Computed values

HfZrN2 (C2/m, monoclinic) | PET-OMAD-S (machine-learned potential) | shear modulus (Hill average): 142.4 GPa | Young's modulus (Hill average): 359.9 GPa | Poisson's ratio (Hill average): 0.263 | longitudinal speed of sound in a polycrystal: 6.443 km/s | transverse speed of sound in a polycrystal: 3.652 km/s | elastic Debye temperature: 534.5 K
HfZrSe4, neutral hafnium vacancy (VHf) in a sheet, 24-atom host supercell | HSE03 | ionization energy: 6.28 eV
InGaAlAs3 (P3m1), (11-20) surface, 6.2 Å film | DFT (PBEsol) | ionization energy: 5.13 eV
BN (Fmm2, orthorhombic), 2D form, 2 ML | rSCAN | electron affinity: 1.40 eV; vs experimental value: BN (cubic, F-43m): electron affinity = -0.3 eV
PtAu (R-3m, rhombohedral), neutral platinum vacancy (VPt), 32-atom host supercell | DFT (PBEsol) | density of states within about 0.4 eV of the Fermi level: 0.669 states/eV per atom
Hf2ZrSi3N8 (P1, triclinic), neutral silicon-on-hafnium antisite defect (SiHf) (site 1 of 2), 28-site supercell, all Δμ = 0 relative to the elemental phases | DFT (PBEsol) | formation energy: 2.29 eV
1T-PtSSe, 2D form, 2 ML | rev-vdW-DF2 (remark: doubtful) | ionization energy: 6.06 eV
Al2InGaP4 (P-42m, tetragonal) | PBE+D3 | highest zone-centre vibration of the computed cell: 426.2 cm⁻¹ | energy of mixing from In3GaP4 and Al3GaP4 in the P-43m structure: 8.965 meV/atom
CsRbO2 (Imm2, orthorhombic), (100) facet, 6.3 Å thin film | DFT (PBEsol) | theoretical band gap: 0.70 eV
CdZn4Se5 (R3m, rhombohedral), antimony at the selenium position (SbSe) (site 3 of 5), Sb doping level: 20% | DFT-LDA (remark: doubtful) | net spin moment of the cell: 0.183 μB | largest spin moment on one atom: 0.056 μB
SrPb (Cmcm, orthorhombic), (010) facet, 12.4 Å thin film | DFT (r2SCAN) | work function: 2.20 eV
Ga2SeS (P63mc) | PBE+D3(BJ) | volume: 23.0 Å³ per atom
InAlN2 (Pna2_1, orthorhombic), (100) facet, 11.5 Å thin film | HSE06@PBE | theoretical band gap: 1.98 eV; vs experimental value: Al0.5In0.5N (alloy, wurtzite, P63mc): optical gap = 2.56 eV (film, sputtered on sapphire, degenerate n-type 10^20-10^21 cm-3, Burstein-Moss shifted)
CdSnO3, (0001) film, about 15 Å thick (on the ordered crystal's own axes), with Mg for the outermost Cd | HSE06@PBE | ionization energy: 7.35 eV
Heusler MnFe2Al (Fm-3m), neutral Mn-on-Al antisite, 32-atom cell | DFT (PBE) | density of states within about 0.4 eV of the Fermi level: 0.972 states/eV per atom | spin polarisation near the Fermi level: 77.29 % | net spin moment of the cell: 20 μB | largest spin moment on one atom: 2.539 μB
Cs2MgCdBr6 (P-3m1, trigonal), (10-10) facet, 6.6 Å thin film | DFT-LDA | theoretical band gap: 3.37 eV
orthorhombic PtSi (Pnma, orthorhombic), (100) facet, 14.0 Å thin film | DFT (PBEsol) | work function: 5.07 eV; vs experimental value: PtSi (Pnma): work function = 5.4 eV (approximate mid-value of reported values)
trigonal Te (P3121) | WC | volume: 31.8 Å³ per atom; vs experimental value: volume = 34.00 Å³/atom (diffraction)
HfTa4C5 (C2/m, monoclinic), phosphorus at the carbon position (PC) (next to 6 Ta), 1 of 15 replaced | DFT (PBEsol) | density of states within about 0.4 eV of the Fermi level: 0.295 states/eV per atom
WMoSSe3 (Cm, monoclinic) | GFN1-xTB (tight binding) | theoretical widest gap near the Fermi level: 1.289 eV | theoretical gap between filled and empty levels: 1.289 eV
AgCoAl (I4mm, tetragonal), (110) facet, 12.2 Å thin film | DFT (PBEsol) | work function: 4.69 eV
In2Al3P4As (R3m, rhombohedral), (11-20) facet, 4.0 Å thin film | DFT (PBEsol) | electron affinity: 3.77 eV
TiO2 (Pnma), (001) surface, 4.5 Å film | DFT-LDA | electron affinity: 4.64 eV; vs experimental value: TiO2 (phase not stated): electron affinity = 3.9 eV
Ta2NbC3 (P-3m1, trigonal) | WC | density of states within about 0.4 eV of the Fermi level: 0.323 states/eV per atom
ZrTi7N4 (Amm2, orthorhombic), (010) facet, 10.5 Å thin film | DFT (r2SCAN) | density of states within about 0.2 eV of the Fermi level: 0.703 states/eV per atom
WSeTe (P63mc), sheet, 2 layers | PBE+D3(BJ) | cleavage energy: 0.68 J/m²
CoCu (P6_3/mmc, hexagonal), (10-10) facet, 6.5 Å thin film | DFT (PBE) | density of states within about 0.2 eV of the Fermi level: 1.044 states/eV per atom | spin polarisation near the Fermi level: -69.49 % | largest spin moment on one atom: 1.768 μB
ScBAs2 (Cm, monoclinic) | DFT (PBE) | lattice constant a: 15.40 Å | lattice constant b: 3.455 Å | lattice constant c: 8.260 Å
Ga4AlP5 (Imm2, orthorhombic), (010) facet, 9.7 Å thin film | HSE06@PBE | theoretical band gap: 1.66 eV
HfSnS4 (C2/m), sheet, 2 layers | PBE+D3(BJ) | electron affinity: 6.20 eV
SnGeSTe (R3m, rhombohedral), (11-20) facet, 6.2 Å thin film | DFT-LDA (remark: doubtful: it includes the strain energy of another functional's geometry) | surface energy: 0.50 J/m²
Zn4HfSiO8 (I-4, tetragonal), neutral native hafnium interstitial (Hf_{i}), 28-site supercell, all Δμ = 0 relative to the elemental phases | DFT (PBE) (remark: doubtful: it includes the strain energy of another functional's geometry) | formation energy: 1.91 eV